Calculations on rutile (O2Ti) (+5.4% [110]/[001] shear strain) with GGA-PBEsol (remark: doubtful) yield an electron effective mass of 0.82 mₑ. In the lab, unstrained O2Ti (anatase, I41/amd) shows an electron mass of 1 m_e (smallest effective mass, slightly oxygen-deficient).
With vdW-DF-C09, we obtain for CoPt (Pm-3m) a volume per atom of 13.3 Å³ per atom. Experimentally, CoPt (P4/mmm) has a volume of 13.34 Å³/atom (diffraction).
Calculations on Bi3SbTe6 (R3m) (-3% biaxial strain in the (0001) plane, other dimensions held) with GFN1-xTB (tight binding) yield an E_strained − E_unstrained of 17.53 meV atom⁻¹ and a mean biaxial stress (tension positive) of -3.305 GPa.
Calculations on La2PbSnO6 (R-3) with r2SCAN+rVV10 yield an electron effective mass of 0.89 mₑ.
With PBEsol+D3, we obtain for cubic Au2KRb (Fm-3m, No. 225) (biaxial ε∥ = -1.6%, (001) plane) a lowest ω_opt(Γ) (< 0 if imaginary) of 53.38 cm⁻¹.
With GGA-PBEsol, we obtain for monoclinic C8Hf6NbTa (C2/m, No. 12) (biaxial ε∥ = -4.5%, (001) plane) a calculated energy band gap of 0.00 eV.
With EAM (force field), we obtain for rhombohedral Al2Cu4Ni (R3m, No. 160) (remark: doubtful: it relaxed to a cell whose proportions differ from the given one's by over 8%) an elastic stiffness c44 of 19.73 GPa, a Poisson's ratio from the Hill-averaged bulk and shear moduli of 0.372, a vL (polycrystal) of 4.052 km/s, a shear sound speed (polycrystalline) of 1.828 km/s and an elastic-constant Debye temperature TD of 260.1 K.
Calculations on face-centered cubic Rh with MACE-MPA-0 (machine-learned potential) yield a bulk modulus of 298 GPa. Experimentally, it has a bulk modulus of 282 GPa (fcc).
With WC, we obtain for Pd3Ag2CuSn2 (Pmm2) a near-Fermi-level density of states (DOS, window half-width ≈ 0.2 eV) of 0.384 states/eV per atom.
With r²SCAN, we obtain for tetragonal Ba6O10SiV (I-42m, No. 121) a magnetic moment per atom of 0.06 μB/atom.
With GGA-PBE, we obtain for B2 GaNi a near-Fermi-level density of states (DOS, window half-width ≈ 0.2 eV) of 0.458 states/eV per atom and an average Fermi velocity of 6.646 10⁵ m/s.
Calculations on rhombohedral Al2O3 (R3m, No. 160) (-3% (0001) biaxial strain, out-of-plane dimension fixed) with GGA-PBE yield a hole conductivity effective mass (directional harmonic mean) of 0.797 mₑ, an E_strained − E_unstrained of 33.58 meV atom⁻¹ and a mean biaxial stress (tension positive) of -20.50 GPa.
With r²SCAN, we obtain for tetragonal O5TiW (I4mm, No. 107) (keeping the SnWO5 lattice) a calculated minimum vertical band gap of 0.981 eV.
With PET-OMat-S (machine-learned potential), we obtain for trigonal C6Si5Ta (P3m1, No. 156) a bulk modulus of 202 GPa.
Calculations on orthorhombic As3In4P (Pmm2, No. 25) (biaxial ε∥ = -1.2%, (001) plane) with GFN1-xTB (tight binding) yield a volume per atom of 27.5 Å³ per atom.
With GFN1-xTB (tight binding), we obtain for cubic N4Ti3Y (Pm-3m, No. 221) a polycrystalline shear modulus in the Voigt-Reuss-Hill approximation of 123.9 GPa, a Young's modulus (Voigt–Reuss–Hill average) of 304.5 GPa, an elastic stiffness c11 of 388.0 GPa, an elastic stiffness c12 of 86.94 GPa and an elastic stiffness c44 of 108.8 GPa.